* H₄B₂O₄ (space group P2₁/c, monoclinic): MS2 average volume per atom 9.6 Å^3/atom [experimental value: volume = 8.98 Å³/atom (273 K, diffraction)]